orthorhombic MnCoSi | DFT (PBE) | atomic volume: 12 A^3/atom; vs measured: volume 12.34 Å³/atom (diffraction)
ruthenium (Ru) in Cmcm, orthorhombic | PBE+SOC | density of states N(E) averaged over approximately EF ± 0.4 eV: 0.860 states/eV per atom
AlB3P2As2 in R3m, rhombohedral | DFT (LDA) | lattice parameter a: 3.406 Å | unit-cell edge length c: 34.21 Å
Mo3WS8 in Imm2, orthorhombic, Sb_Mo center (site 2 of 2), substitution level 1/6 | DFT (LDA) (remark: doubtful) | net spin magnetization integrated over the cell: 0.049 μB | largest local spin magnetic moment μ_spin: 0.012 μB